DFT results

r²SCAN+U gives Ca3WO6 (space group R-3) a cell volume per atom of 13.9 Å3/atom. Experimentally, Ca3WO6 (P21/c) has a volume of 12.91 Å³/atom (diffraction).

DFT-r2SCAN predicts that Cd2ZnO3 (space group Imm2) has a cell volume per atom of 14.6 Å3/atom.